ZrFeNiSi2 (space group I-4m2, no. 119) / r2SCAN+rVV10 / cell volume per atom 13.4 A^3/atom
Y2NbVO8 (space group I-4, no. 82) / WC (remark: doubtful: it includes the strain energy of another functional's geometry) / ΔHf -3.25 eV/atom
BaRuAs (space group P4/nmm, no. 129), +2% (001) biaxial strain / HSE06 hybrid DFT / cell volume per atom 29.7 A^3/atom
TiW3CN3 (space group P-6m2, no. 187) / PET-OMAD-S (machine-learned potential) / cell volume per atom 9.9 A^3/atom
Ba2ZrSnO6 (space group Fm-3m), at 6 GPa / HSE06 hybrid DFT / cell volume per atom 13.9 A^3/atom
Au2In2SnSb (space group R3m, no. 160) / DFT (PBEsol) / electronic density of states near the Fermi level (within about 0.2 eV) 0.336 states/eV per atom / G_VRH 11.22 GPa / E_Hill 32.07 GPa / C11 92.35 GPa / C12 64.07 GPa / C13 70.14 GPa
CuHg2AlSe3S (space group Cm, no. 8) / r2SCAN meta-GGA / average distance between S and its 4 nearest neighbours 2.436 Å / average distance between Se and its 4 nearest neighbours 2.548 Å
Cd3ZnO4 (space group Pm, no. 6), under +3.6% shear between [001] and [010] / r2SCAN meta-GGA / strain energy Es 1.118 meV atom⁻¹ / shearing stress 0.665 GPa
Ga2Al5P4Bi3 (space group R3m) / HISS / calculated energy band gap 0.00 eV
BaSr2CaSe4 (space group P2/m) / PET-OMAD-S+D3(BJ) (machine-learned potential) / ΔHf -2.07 eV/atom
CBiO3 (space group R-3m, no. 166) / DFT-LDA / lowest zone-center optical phonon frequency (negative if imaginary) 45.29 cm⁻¹
PtAu2Cu (space group Cmmm, no. 65) / EAM (force field) / G_VRH 42.57 GPa / E_Hill 118.5 GPa / Poisson's ratio from the Hill-averaged bulk and shear moduli 0.392 / longitudinal sound speed in the polycrystalline material 3.645 km s⁻¹ / aggregate shear-wave velocity VS 1.535 km s⁻¹ / θD from elastic constants 209.6 K
NbF2Cl2 (space group P2/c, no. 13), under an applied pressure of 4.5 GPa / vdW-DF2 / cell volume per atom 18.4 A^3/atom
ZrSnO4 (space group I-4m2, no. 119) / rSCAN (remark: doubtful: it includes the strain energy of another functional's geometry) / ΔHf -2.76 eV/atom
LaTaNbRu3 (space group I4/mmm) / PET-OMat-S (machine-learned potential) / B0 148 GPa
CaCuNiP2 (space group I-4m2, no. 119) / optB88-vdW / ΔHf -0.74 eV/atom
Hg2SeTe (space group R3m, no. 160), at the lattice parameters of Cd2SeTe / HISS / calculated energy band gap 0.00 eV
YScSeS (space group Pm) / DFT (PBEsol) / electronic density of states near the Fermi level (within about 0.4 eV) 0.408 states/eV per atom / G_VRH 56.88 GPa / E_Hill 142.2 GPa / maximum phonon frequency at Γ (simulation cell) 341.9 cm⁻¹ / E_mix (ref. YScSe2 and YScS2, both R3m) 5.740 meV atom⁻¹ / Poisson's ratio from the Hill-averaged bulk and shear moduli 0.250
YSi2 (space group P6/mmm), +1.2% shear strain between [0001] and [1-100] / HSE06 hybrid DFT (remark: without LO-TO splitting) / ω_max(Γ) 419 cm⁻¹
MgHf3N (space group Pm-3m, no. 221) / SevenNet-0 (machine-learned potential) / B0 154 GPa
MgTiRuIr (space group F-43m) / PET-MAD-S 1.6 (machine-learned potential) / cell volume per atom 14.5 A^3/atom
Ba2SnGe (space group Amm2), +2.25% biaxial strain in the (001) plane / HSE06 hybrid DFT / electronic density of states near the Fermi level (within about 0.2 eV) 0.207 states/eV per atom / mean Fermi speed 3.481 10⁵ m/s / strain energy Es 6.260 meV atom⁻¹ / mean in-plane stress (negative in compression) 1.256 GPa
MgZn2S3 (space group I-4m2, no. 119), under +2.25% shear between [001] and [110] / GW (G0W0@r2SCAN) / calculated smallest valence-to-conduction band gap at the same k-point 3.929 eV
polar orthorhombic ZrO2, under +2.4% shear between [001] and [010] / r2SCAN meta-GGA (remark: without LO-TO splitting) / ω_max(Γ) 724 cm⁻¹; vs observed: unstrained ZrO2 (monoclinic, P21/c): highest zone-centre phonon 757 cm⁻¹ (highest Raman-active mode, Raman spectroscopy)
PdNiSn2 (space group P4/mmm, no. 123) / DFT (PBEsol) / θD from elastic constants 131.5 K
L10 FeCo / MACE-MPA-0 (machine-learned potential) / cell volume per atom 11.7 A^3/atom; vs observed: FeCo (Pm-3m): volume 11.66 Å³/atom (diffraction)
PdPtGe (space group P6_3mc, no. 186) / r2SCAN meta-GGA / ab-plane electron-phonon resistivity at room temperature 6.877 μΩ cm / e-ph resistivity at room temperature (I ∥ c) 8.330 μΩ cm / total EPC strength λ 0.241 / electronic mean free path at room temperature 16.27 nm
Cd3SnS2Se2 (space group Cmmm, no. 65) / HSE06 hybrid DFT / calculated energy band gap 0.00 eV
InGa4As5 (space group I-4, no. 82) / DFT (PBEsol) / lowest zone-center optical phonon frequency (negative if imaginary) 75.12 cm⁻¹ / lattice thermal conductivity at room temperature, averaged over x, y and z 18.45 W/m·K / κL perpendicular to c at room temperature 18.37 W/m·K / lattice thermal conductivity in the c direction at room temperature 18.60 W/m·K / orientation-averaged phonon thermal conductivity at room temperature for isotopically pure material 18.57 W/m·K
Ta2Rh3Au (space group Pm, no. 6) / PET-OMat-S (machine-learned potential) / cell volume per atom 15.9 A^3/atom
V2MoZn (space group P4/nmm, no. 129) / r2SCAN meta-GGA / calculated energy band gap 0.00 eV
Ti3CuAl2 (space group P3m1, no. 156) / DFT (PBEsol) / lowest zone-center optical phonon frequency (negative if imaginary) 75.95 cm⁻¹